Simulation summary

rock-salt chromium(III) nitride in Fm-3m by rev-vdW-DF2 (remark: without LO-TO splitting) -> top zone-centre optical mode 544 cm^-1 [observed: CrN (Fm-3m): highest zone-centre phonon 403 cm⁻¹ (film, 300 K, far-infrared ellipsometry)]
zircon-type neodymium orthovanadate by PBE+U (remark: without LO-TO splitting) -> top zone-centre optical mode 861 cm^-1 [observed: highest zone-centre phonon 871 cm⁻¹ (zircon, single crystal, 298 K, A1g, highest Raman-active mode)]
cubic sodium iodide (NaI) in Fm-3m by DFT (LDA) (remark: without LO-TO splitting) -> top zone-centre optical mode 131 cm^-1 [observed: NaI (Fm-3m): highest zone-centre phonon 115 cm⁻¹ (film, far-infrared transmission)]
monoclinic zinc tungsten oxide (ZnWO4) in P2/c by HSEsol (remark: without LO-TO splitting) -> top zone-centre optical mode 940 cm^-1 [observed: highest zone-centre phonon 906.9 cm⁻¹ (Raman scattering)]
trigonal bismuth tellurium iodide (BiTeI) in P3m1 by r2SCAN+rVV10 (remark: without LO-TO splitting) -> top zone-centre optical mode 153 cm^-1 [observed: highest zone-centre phonon 150 cm⁻¹ (trigonal layered ambient-pressure phase, single crystal, polarised Raman spectroscopy)]
cubic silicon diphosphate (SiP2O7) in Pa-3 by optB86b-vdW (remark: without LO-TO splitting) -> top zone-centre optical mode 1315 cm^-1 [observed: highest zone-centre phonon 1234 cm⁻¹ (cubic, polycrystal, Ag mode, Raman spectroscopy)]
rock-salt cadmium monoxide by HSE06+D3 (remark: without LO-TO splitting) -> top zone-centre optical mode 274 cm^-1 [observed: highest zone-centre phonon 262 cm⁻¹ (rocksalt, infrared measurements)]
Co3O4 in Fd-3m by r2SCANh (remark: without LO-TO splitting) -> top zone-centre optical mode 721 cm^-1 [observed: highest zone-centre phonon 691 cm⁻¹ (normal cubic spinel, Raman)]